First-principles data

karrooite (MgTi2O5) [Cmcm], (001) surface, 15.2 Å film / vdW-DF2 / computed energy band gap: 2.09 eV [lab value: bulk MgTi2O5 (pseudobrookite, Cmcm): band gap = 3.4 eV]
ordered CoGe0.5Si0.5(001) surface [P2_1], 9.0 Å film / WC / surface energy γ: 2.24 J m-2
titanium palladium silicide TiPdSi2 [Pmc2_1], (110)-oriented surface, 8.8 Å film / revPBE / computed energy band gap: 0.00 eV
gallium aluminum nitride GaAl2N3 [P3m1], (11-20)-oriented surface, 4.7 Å film / HSE06@PBE / computed energy band gap: 2.72 eV [lab value: GaAl2N3 (alloy, P63mc): band gap = 4.87 eV (film, optical transmittance and reflectance)]
lithium tetrathiophosphate(100) surface [I-42m], 8.4 Å film / PBE / surface energy γ: 0.45 J m-2
Pt6GaSn intermetallic [P4/mmm], neutral Pt vacancy (next to 8 Pt and 4 Sn), 32-atom cell, from the pure elements / PBE / E_form: 0.82 eV
AuBe5-type ZrNi5 [F-43m], neutral Ni-on-Zr antisite, 24-atom cell, Zr-rich / AM05 (remark: doubtful: it includes the strain energy of another functional's geometry) / E_form: 4.54 eV
CsRbAgInBr6 [F-43m] / MACE-MPA-0 (machine-learned potential) (remark: doubtful: the cell is unstable against strain in DFT) / VRH shear modulus G: 8.67 GPa / VRH-averaged elastic modulus E: 22.88 GPa / ν (Hill average): 0.319 / aggregate compressional wave velocity VP: 2.737 km s⁻¹ / vt (polycrystal): 1.411 km s⁻¹ / θD^el: 143.7 K
yttrium scandium indium nitride Y2ScInN4 [R-3m] / HSEsol / computed energy band gap: 1.75 eV
platinum germanide Pt3Ge2 [Cmcm] / r2SCAN / computed energy band gap: 0.00 eV
WC-type tantalum(IV) carbide / r2SCAN+SOC / average DOS within approximately ±0.4 eV of the Fermi level: 0.672 states/eV per atom
Nb2CS2, 2D sheet / PBEsol / average DOS within approximately ±0.4 eV of the Fermi level: 0.267 states/eV per atom
elemental tantalum [Im-3m], Hf on a lattice site, 3.12% Hf / r2SCAN / average DOS within approximately ±0.4 eV of the Fermi level: 1.253 states/eV per atom
B2 caesium iodide(110) surface, 9.6 Å film / r2SCAN / electron affinity (EA): 1.03 eV [lab value: CsI (Pm-3m): electron affinity = 0.1 eV]
AlSb [F-43m], (110) surface, 6.6 Å film / PBE (remark: doubtful: it includes the strain energy of another functional's geometry) / surface energy γ: 0.61 J m-2
GeFe2O4 [I4_1/amd], In on the Ge site, 1 in 4 / MS2 (remark: doubtful: it includes the strain energy of another functional's geometry) / energy of substitution: 0.28 eV